Computed values

Within DFT (PBEsol), ordered Hf0.5Ti0.5Ge0.5Si1.5 [C2] (+1% uniaxial deformation along [100]) is found to have a V/N of 15.3 Å³ per atom.
Within DFT (PBEsol), ordered CoGe0.25Si0.75 [R3] is found to have a V/N of 10.9 Å³ per atom.
Within CHGNet 0.3.0 (machine-learned potential), cubic perovskite calcium manganite (remark: not the ground state) is found to have a V/N of 11.0 Å³ per atom.
CaTaSbO6 [F-43m] was studied in SevenNet-0+D3(BJ) (machine-learned potential), where its V/N equals 13.5 Å³ per atom.
ordered NdAl0.5Ga0.5O3 [R-3] (under 15 GPa) was studied in PET-OMat-S (machine-learned potential), where its V/N equals 10.6 Å³ per atom.
Within PET-OMat-S (machine-learned potential), Hf5MoC4 [P-3m1] (under 8 GPa) is found to have a V/N of 14.1 Å³ per atom.
Within PBEsol+D3(BJ), InGaAlP3 [Cm] (under 1 GPa) is found to have a V/N of 21.4 Å³ per atom.
Measurements on CeZn5 (P6/mmm) find a volume of 18.06 Å³/atom (diffraction). Within MACE-MPA-0 (machine-learned potential), CeZn5 [P6/mmm] is found to have a V/N of 17.7 Å³ per atom.
TaNbO5 [Immm] (under 1.5 GPa) was studied in AM05, where its V/N equals 13.7 Å³ per atom.
In the lab, InN (P63mc) shows a volume of 15.39 Å³/atom (diffraction). rock-salt indium nitride was studied in MACE-MPA-0 (machine-learned potential), where its V/N equals 12.9 Å³ per atom.
Within DFT (PBEsol), CHfSiO6 [P1] (+3% biaxial strain in the (100) plane) is found to have a V/N of 12.2 Å³ per atom.
Within rev-vdW-DF2, ordered W0.5Mo0.5Te2 [P-6m2] (ε_biax = +3% in the (0001) plane) is found to have a V/N of 26.8 Å³ per atom.
As measured, unstrained GeO2 (P42/mnm) has a volume of 9.21 Å³/atom (diffraction). rutile germanium dioxide [P42/mnm] (ε_biax = +1% in the (001) plane) was studied in rigid-ion Morse (force field), where its V/N equals 9.5 Å³ per atom.
Pb3Cd3S2Se4 [P4mm] was studied in DFT (PBE), where its V/N equals 26.2 Å³ per atom.
Within PET-MAD-S 1.6 (machine-learned potential), ordered Hf0.4Zr0.6O2 [R-3m] is found to have a V/N of 10.9 Å³ per atom.
Within DFT (PBEsol), NbPtSiP [P4/nmm] is found to have a V/N of 15.0 Å³ per atom.
Within SevenNet-0 (machine-learned potential), PbZn2SeTe2 [Cm] is found to have a V/N of 31.9 Å³ per atom.
ordered In0.5Ga0.5Se [I222] was studied in DFT (r2SCAN), where its V/N equals 26.1 Å³ per atom.
Within r²SCAN+D3(BJ), InB2N2Sb [P3m1] (under 6 GPa) is found to have a V/N of 11.5 Å³ per atom.
Within CHGNet 0.3.0 (machine-learned potential), SnZnSi2O6 [C2/c] (+1.5% biaxial strain in the (100) plane) is found to have a V/N of 14.4 Å³ per atom.
Within DFT (PBE), Lu4Ho8Co3Pb2 [I4/mmm] is found to have a V/N of 26.2 Å³ per atom.
Within PBE+U, Gd2Ni14Sn3 [R3m] is found to have a V/N of 14.2 Å³ per atom.
Within DFT-LDA, InGa2P3 [Imm2] (at 8 GPa) is found to have a V/N of 19.8 Å³ per atom.
Within PBE+D3(BJ), NbWS2Se2 [P3m1] (+3% biaxial strain in the (0001) plane) is found to have a V/N of 20.2 Å³ per atom.